Formula & Space group & System & Theory & Remark & Total magnetic moment per atom [Bohr magnetons per atom] & experiment \\
\hline
tetragonal Cu$_{2}$CoBr$_{4}$ & I$\bar{4}$2m & - & r²SCAN & - & 0.43 & - \\
orthorhombic VPd$_{3}$Au$_{2}$ & Cmmm & - & PBEsol & not the ground state & 0.21 & - \\
W2MnSe4Te2 & P3m1 & - & r2SCAN+rVV10 & not the ground state & 0.33 & - \\
FeAl & Pm-3m & - & PBEsol & - & 0.35 & - \\
cubic FeWF$_{6}$ & Fm$\bar{3}$m & - & HLE17 & - & 0.25 & - \\
monoclinic Li$_{3}$Cr$_{2}$MoO$_{6}$ & C2/m & - & optB86b-vdW & doubtful & 0.25 & - \\
tetragonal MnCuFe$_{2}$Pt$_{2}$Ni$_{6}$ & I4mm & - & r²SCAN & - & 1.24 & - \\
tetragonal Co$_{4}$Ga$_{3}$Ge & P4/mmm & [110] axis strained uniaxially by +1% & LDA & - & 0.15 & - \\
monoclinic K$_{3}$MgCoBiO$_{6}$ & C2 & - & r²SCAN & - & 0.25 & - \\
Heusler FeCo2Ge & Fm-3m & +1.6% uniaxial strain along [111] & LAK & - & 1.50 & unstrained FeCo2Ge (Fm-3m): saturation moment per atom 1.42 μB (polycrystal, saturation magnetisation at 5 K) \\
hexagonal Mo$_{2}$VC & P6$_{3}$/mmc & - & HSE06 & - & 0.24 & - \\
cubic MnIr$_{3}$ & Pm$\bar{3}$m & - & r2SCAN+SOC & - & 0.62 & - \\
orthorhombic Co$_{4}$CuAgAl$_{2}$ & Cmmm & biaxially strained by +1.5% in the (001) plane & HISS & doubtful: the run may have ended in a false, metastable or unconverged electronic or spin state & 0.86 & - \\
cubic VMn$_{2}$Al & Fm$\bar{3}$m & - & AM05 & doubtful & 0.49 & saturation moment per atom 0.4575 μB (polycrystal, 5 K, SQUID VSM magnetisation) \\
trigonal CrGa$_{2}$Se$_{4}$ & P$\bar{3}$m1 & cell parameters taken from CrGa$_{2}$S$_{4}$ & LDA+U & - & 0.54 & - \\
rhombohedral NaMoCl$_{6}$ & R$\bar{3}$ & [0001] axis strained uniaxially by +3% & sX-LDA & - & 0.12 & - \\
monoclinic MnPt$_{2}$Ni$_{2}$ & C2/m & - & OFR2 & - & 1.07 & - \\
In2MnZnF6 & Fm-3m & +2% biaxial strain in the (110) plane, other dimensions held & r2SCAN+rVV10 & - & 0.50 & - \\
monoclinic manganese tantalate & C2/m & - & r2SCAN+rVV10 & - & 0.56 & - \\
orthorhombic CrCu$_{3}$Te$_{2}$Se$_{2}$ & Cmm2 & - & HISS & - & 0.13 & - \\
Heusler TaCo$_{2}$Al & - & -2.25% strain along [110], no Poisson relaxation & TPSS & - & 0.50 & unstrained TaCo2Al (Fm-3m): saturation moment per atom 0.375 μB \\
cubic FeNbF$_{6}$ & Fm$\bar{3}$m & biaxially strained by -1% in the (001) plane & MVS & - & 0.38 & - \\
tetragonal Co$_{4}$NiPd$_{3}$Si$_{4}$ & I$\bar{4}$2m & - & HSE12 & - & 0.49 & - \\
NiPt3Au4 & R-3m & - & PBEsol & doubtful & 0.07 & - \\